NbP (I4_1md, no. 109) | PBE (remark: without LO-TO splitting) | highest phonon wavenumber at q = 0 (without LO–TO splitting): 386 cm-1; vs measured: highest zone-centre phonon = 389.2 cm⁻¹ (non-centrosymmetric body-centred tetragonal (NbAs type), single crystal, 300 K, polarized micro-Raman)